Na9Co2O7 (Pca21): calculated and measured properties

Volume. Calculations give 13.09 Å³/atom with r2SCAN+U. Experiment gives 13.39 Å³/atom (diffraction).